LaIrAl2 (R3m) by HISS+SOC -> theoretical band-gap energy 0.00 eV
LaScIn (P4/nmm), Zn substituting for In (Zn_In), sublattice concentration 1/8 by r2SCAN+D3(BJ)-ATM -> average DOS within approximately ±0.4 eV of the Fermi level 1.085 states/eV per atom
Ba2CuO4 (I4/mmm), (001)-oriented surface, 6.4-Å-thick slab by r2SCAN+D3(BJ)-ATM -> WF 3.23 eV
ordered Mg0.5Cd0.5I2 (R-3m), In substituting for Cd (In_Cd), sublattice concentration 1/4 by PBEsol+D3 (remark: doubtful: the moment doesn't fit the electron count, so bands are partly filled on this k-mesh) -> total spin moment per cell 0.556 Bohr magnetons, highest spin moment of any atom 0.182 Bohr magnetons
NbVMo6 (P4/mmm), Re substituting for Mo (site 2 of 3), 1 in 24 by r2SCAN+SOC -> substitutional energy -0.29 eV
SrSb2 (P21/m), (110) surface, 12.7 Å film by DFT-r2SCAN -> WF 4.24 eV
LiLa2FeO6 (R-3), Bi substituting for Li (Bi_Li), sublattice concentration 1/4 by vdW-DF (remark: not the ground state) -> theoretical energy gap between occupied and unoccupied states 0.000 eV
NbSiC2 (Pmn21), (100)-oriented surface, 4.8-Å-thick slab by DFT-r2SCAN -> E_surf 1.94 J/m²
Y4PdCu2Zn, film with its surfaces parallel to the (11-20) planes, approx. thickness: 7 Å, orientation: {110} (parent cubic basis), substitution: Li for outermost Cu by DFT (LDA) -> total magnetic moment per atom 0.00 μ_B/atom
Mg4Co3RhSi2 (Amm2) by OFR2 -> average DOS within approximately ±0.4 eV of the Fermi level 0.547 states/eV per atom
Sr3GeO (Imma) by B1WC -> atomic volume 25.0 Å³ per atom; vs measured: Sr3GeO (Pnma): volume 25.73 Å³/atom (diffraction)
SrAu2AgZn2 (P-3m1), neutral Au self-interstitial (Au_i), 36-atom supercell by DFT-HSE06 -> average DOS within approximately ±0.4 eV of the Fermi level 0.334 states/eV per atom
Cd5ZnSe6 (P31m), (10-10)-oriented surface, 6.4-Å-thick slab by EV93 -> electron affinity 3.41 eV
B5N2P2As (I-4m2) by r2SCAN+SOC -> heat of formation -0.17 eV/atom
Hf2ZrO (Pnna), (100)-oriented surface, 8.3-Å-thick slab by DFT-PBEsol -> WF 3.49 eV
Ti2V2CrC5 (R3m), neutral antisite Ti on the vanadium sublattice (Ti_V) (site 2 of 2), 40-atom supercell by DFT-PBEsol (remark: doubtful: the cells may differ in a second way, such as a distortion that only some of them made, so their differences needn't come from the stated change) -> maximum change in position of a host atom 0.133 angstrom
YRu2CP (Cmcm), (100)-oriented surface, 3.7-Å-thick slab by DFT-PBEsol -> E_surf 2.07 J/m²
cesium borohydride (F-43m) by DFT-HSE06 -> a 7.382 angstrom, volumetric mass density 2.440 g cm⁻³, average nearest-neighbor distance 1.547 angstrom, closest atom–atom distance 1.227 angstrom; vs measured: CsBH4 (Fm-3m): density 2.4 g/cm³
Au4As4Se3S (P1) by HSE06+D3 -> volumetric mass density 8.151 g cm⁻³, average nearest-neighbor distance 2.389 angstrom, a 5.726 angstrom, b 5.912 angstrom, lattice constant c 8.165 angstrom, average distance between S and its 3 nearest neighbours 2.382 angstrom
TiTa2W4 (C2/m), (001)-oriented surface, 14.2-Å-thick slab by DFT-r2SCAN -> average nearest-neighbor distance 2.674 angstrom, slab thickness between the outermost nuclei 12.85 angstrom, closest atom–atom distance 2.533 angstrom
BaAg2GaGe (P4/nmm), (100)-oriented surface, 6.8-Å-thick slab by DFT (LDA) (remark: doubtful) -> average DOS within approximately ±0.2 eV of the Fermi level 0.643 states/eV per atom
T2-Ta5B2Si (I4/mcm), neutral B self-interstitial (B_i), 32-atom supercell by SCAN+rVV10 -> average DOS within approximately ±0.4 eV of the Fermi level 0.284 states/eV per atom
Pd2NiTe4 (C2/m), (110)-oriented surface, 7.6-Å-thick slab by PBEsol+DMFT -> maximum long-time d-shell magnetic moment in the paramagnetic phase 0.060 Bohr magnetons, maximum equal-time d-shell moment 0.987 Bohr magnetons, mass enhancement m*/m 1.101
ScPd (Cmcm), (001) surface, 8.9 Å film by DFT-HSE06 (remark: doubtful: it includes the strain energy of another functional's geometry) -> E_surf 1.47 J/m²